evGW0@r²SCAN run on HgAg₂SiS₄ [Pmn2₁, orthorhombic], -3% equibiaxial strain in (001) finished: calculated smallest direct gap = 1.653 eV, median energy of the optical transitions = 6.512 eV
GGA-PBEsol run on ZrK₂Br₅Cl [I4mm, tetragonal] finished: calculated smallest direct gap = 2.561 eV
DFT-LDA run on Ca2Al2Te5 [P-3m1], +1.6% biaxial strain in the (0001) plane, other dimensions held (remark: doubtful: the gap is so narrow that the bands may be crossed or inverted) finished: calculated smallest direct gap = 0.081 eV
ωB97X run on Al₂Bi₂Li₄Se₃S₅ [P1, triclinic] finished: calculated smallest direct gap = 6.674 eV
PBEsol+U run on TiCaF₆ [Fm3̄m, cubic] finished: calculated smallest direct gap = 4.991 eV
GGA-PBEsol run on Cs2GeI4 [I4/mmm] finished: calculated smallest direct gap = 0.894 eV
HSE06+D3 run on SbN9 [R-3] finished: calculated smallest direct gap = 3.932 eV
HSE06 hybrid DFT run on In2Ga3Al3As8 [P3m1], -2.4% biaxial strain in the (10-10) plane, other dimensions held finished: calculated smallest direct gap = 1.191 eV
MGGAC run on C6H16B2Cl4N2 [P-1] finished: calculated smallest direct gap = 7.195 eV
B3PW91 run on brookite TiO₂ [Pbca, orthorhombic] finished: calculated smallest direct gap = 4.057 eV [measured: band gap = 3.2 eV (brookite, approximate)]
GW (G₀W₀@HSE06) run on CdKPS₄ [I4̄, tetragonal] finished: calculated smallest direct gap = 5.200 eV
B1WC run on FeAlAg₂Cl₆I₂ [P1, triclinic], spins antiparallel between neighbouring (010) planes finished: calculated smallest direct gap = 2.389 eV, largest spin moment on one atom = 3.851 μB
HSE06+D3 run on Te₂Se [P6₃mc, hexagonal] finished: calculated smallest direct gap = 0.923 eV
HSE06 hybrid DFT run on HfAg₃NaTe₄ [P4̄3m, cubic] finished: calculated smallest direct gap = 2.964 eV
M05 run on AgBaCoH6 [F-43m], on the lattice of NaBaCoH6 finished: calculated smallest direct gap = 4.773 eV
HSE06 hybrid DFT run on Al2TiO5 [Pnnm], +3% biaxial strain in the (010) plane finished: calculated smallest direct gap = 5.541 eV, mean in-plane stress, positive in tension = 7.994 GPa
HSE06 hybrid DFT run on AgCuO [P21/m] finished: calculated smallest direct gap = 1.630 eV
PBEsol+D3(BJ) run on BeHgPbSe4 [I-4] (remark: doubtful: the gap is so narrow that the bands may be crossed or inverted) finished: calculated smallest direct gap = 0.066 eV
HSE06 hybrid DFT run on HfSiO4 [Cmmm], -2.4% biaxial strain in the (010) plane finished: calculated smallest direct gap = 3.671 eV, hole mass (harmonic mean over directions) = 1.633 m_e, mean in-plane stress, positive in tension = -22.65 GPa
DD-PBE0 run on C₂₆H₂₀N₂O₄Se₄ [C2/c, monoclinic] finished: calculated smallest direct gap = 2.333 eV
GGA-PBEsol run on Ag₂O₃ [Fdd2, orthorhombic], +1% equibiaxial strain in (100) finished: calculated smallest direct gap = 0.588 eV
r²SCAN0 run on C₆H₅AsO₃ [P2₁/m, monoclinic], under 1 GPa finished: calculated smallest direct gap = 4.039 eV
DD-PBE0 run on GaCuCl₃Br [P1, triclinic] finished: calculated smallest direct gap = 4.796 eV
r2SCAN meta-GGA run on In₅P₄Sb [I4̄m2, tetragonal], uniaxial [001] strain of +1.5% finished: calculated smallest direct gap = 0.351 eV
GGA-PBEsol run on BaCaTi2O6 [Amm2] finished: calculated smallest direct gap = 2.421 eV
HSE06 hybrid DFT run on AlGa₂As₂Sb [P3m1, trigonal] finished: calculated smallest direct gap = 0.237 eV
HSE06 hybrid DFT run on Ba₂TeSe [P4/mmm, tetragonal] finished: calculated smallest direct gap = 1.685 eV
r2SCAN meta-GGA run on BiCuOTe [P4/nmm, tetragonal] (remark: doubtful: the gap is so narrow that the bands may be crossed or inverted) finished: calculated smallest direct gap = 0.363 eV
HSE06+D3(BJ) run on SO₃ [P2₁/c, monoclinic], (001)-plane biaxial strain: +3%, cell clamped out of plane finished: calculated smallest direct gap = 7.464 eV, median energy of the optical transitions = 13.08 eV
GLLB-SC run on double perovskite TaYSr₂O₆, under 12 GPa finished: calculated smallest direct gap = 7.001 eV [measured: TaYSr2O6 (P21/c) at ambient pressure: optical gap = 4.7 eV (at room temperature, from the onset of optical absorption)]
GGA-PBEsol run on BiSr₂SbO₆ [R3̄, rhombohedral] finished: calculated smallest direct gap = 2.787 eV
HSE06 hybrid DFT run on HfBa₂STe₂Se [Immm, orthorhombic], -0.8% equibiaxial strain in (010) finished: calculated smallest direct gap = 0.812 eV, energy relative to the unstrained cell = 1.771 meV/atom, mean in-plane stress, positive in tension = -0.863 GPa